Computed values

Within optB88-vdW, rhombohedral perovskite AlLaO3 ((0001)-plane biaxial strain: +1.6%) is found to have a strain energy E_s of 6.638 meV per atom and an average in-plane stress (σ_xx + σ_yy)/2 (tensile > 0) of 6.245 GPa.
monoclinic ZnHg2Te3 in C2 was studied in r2SCAN+SOC, where its volume per atom equals 30.8 Å³ per atom.
A 2D form of WVZr2Se8 (with the lattice vectors of Zr2VWS8) was studied in DFT-PBEsol (remark: doubtful), where its net magnetic moment μ equals 0.13 Bohr magnetons per atom.
Cu2Ga3Al3 in P-4m2 was studied in PET-MAD-S 1.6 (machine-learned potential), where its bulk modulus equals 89 GPa.
trigonal MoWN2 in P-3m1 ((10-10)-plane biaxial strain: +1.6%) was studied in MACE-MPA-0 (machine-learned potential), where its volume per atom equals 10.2 Å³ per atom.
Within HSEsol, rutile TiO2 in P42/mnm (+1.5% biaxial strain in the (001) plane, other dimensions held) is found to have a calculated electronic band gap of 3.34 eV. In experiments on unstrained TiO2 (rutile, P42/mnm), the band gap is 3.0 eV (direct).
Within GFN1-xTB (tight binding), monoclinic CoMo2S4 in C2/m ((010)-plane biaxial strain: +2%) is found to have a density of states within about 0.2 eV of the Fermi energy of 0.725 states/eV per atom, a strain energy E_s of 7.742 meV per atom and an average in-plane stress (σ_xx + σ_yy)/2 (tensile > 0) of 3.749 GPa.
monoclinic MnI2O6 in P21 was studied in DFT (r2SCAN), where its calculated lowest unoccupied minus highest occupied band energy on the Brillouin-zone sampling grid (can exceed the band gap, 0 if smaller than 0.1 eV) equals 2.21 eV.
Within DFT (r2SCAN), Pt3ZnO6 in Cmmm is found to have a calculated electronic band gap of 0.48 eV.
Within DFT-PBEsol, rutile-type CoF2 ((001)-plane biaxial strain: -1.5%) is found to have a net magnetic moment μ of 0.00 Bohr magnetons per atom.
orthorhombic VTi2HfO8 in Pmmm (uniaxially strained by -3% along [001], zero transverse strain) was studied in DFT-PBEsol, where its net magnetic moment μ equals 0.08 Bohr magnetons per atom.
trigonal Ta2SSe3 in P3m1 was studied in DFT (r2SCAN) (remark: doubtful: it includes the strain energy of another functional's geometry), where its E_f equals -0.97 eV atom⁻¹.
Within r2SCAN+D3(BJ), monoclinic Ga2In6Te3Se5 in Pm is found to have a hole effective mass m_h* harmonically averaged over directions of 0.216 mₑ.
Within LDA+U, SiWO5 in I4mm is found to have a calculated E_g (direct) of 1.608 eV.
Within DFT-PBE, BaCu2SnSe4 in Ama2 (-3% biaxial strain in the (001) plane) is found to have a strain energy E_s of 12.09 meV per atom and an average in-plane stress (σ_xx + σ_yy)/2 (tensile > 0) of -2.372 GPa.
cubic SrVO3 in Pm-3m (-1.5% biaxial strain in the (110) plane) was studied in PET-OMat-S (machine-learned potential), where its strain energy E_s equals 5.177 meV per atom and its average in-plane stress (σ_xx + σ_yy)/2 (tensile > 0) equals -4.756 GPa.
tetragonal MgNaKF4 in I4mm ((001)-plane biaxial strain: -1.2%) was studied in DFT-PBEsol, where its volume per atom equals 13.5 Å³ per atom.
Within SevenNet-l3i5 (machine-learned potential), WZ InAs is found to have a volume per atom of 29.6 Å³ per atom. In experiments on InAs (F-43m), the volume is 27.79 Å³/atom (diffraction).
Within DFT (LDA), monoclinic SnCoCu2Te4 in C2 (remark: doubtful: it includes the strain energy of another functional's geometry) is found to have an E_f of 0.03 eV atom⁻¹.
monoclinic Ta3ZrSi4 in Pm (+3.6% shear, axes [001] and [010]) was studied in DFT-PBEsol, where its density of states within about 0.2 eV of the Fermi energy equals 0.483 states/eV per atom, its strain energy E_s equals 8.931 meV per atom and its shear stress component equals 5.131 GPa.
Within vdW-DF2, α-ZrNCl in Pmmn is found to have a CBM effective mass of 0.57 mₑ.
Within DFT-PBEsol, monoclinic Sn2Cu3Ni2Co in Pm (-3% [100] uniaxial strain) is found to have a density of states within about 0.2 eV of the Fermi energy of 0.609 states/eV per atom, a strain energy E_s of 4.959 meV per atom and a σ (uniaxial, tension positive) of -3.839 GPa.
BiSbSTe2 in R3m (+2.4% biaxial strain in the (0001) plane) was studied in PBE+D3(BJ), where its ε_zz (z normal to the (0001) plane) equals -2.783 %.
Within DFT-PBE, rhombohedral GeSi4C5 in R3m is found to have a volume per atom of 10.8 Å³ per atom.